First-principles data

Compound	Space group	Case	experimental value	Method	Remark	Result
HfSiO<sub>4</sub>	F-43m, no. 216	uniaxial strain ε = +2.4% along [110]	unstrained HfSiO4 (I41/amd): highest zone-centre phonon = 1022 cm⁻¹ (powder, Raman spectroscopy)	DFT (PBEsol)	without LO-TO splitting	highest zone-center phonon frequency 1056 cm-1
SrTiPb<sub>2</sub>O<sub>6</sub>	F-43m, no. 216	-	-	DFT (PBEsol)	doubtful	hole mass (harmonic mean over directions) 1.334 m_e
MnCoC<sub>2</sub>	Pm, no. 6	-	-	MS-B86bl	-	volume 8.3 Å³/atom
Cu<sub>3</sub>AsS<sub>4</sub>	Fmm2, no. 42	-	-	DFT (LDA)	-	density of states within about 0.4 eV of the Fermi level 0.223 states/eV per atom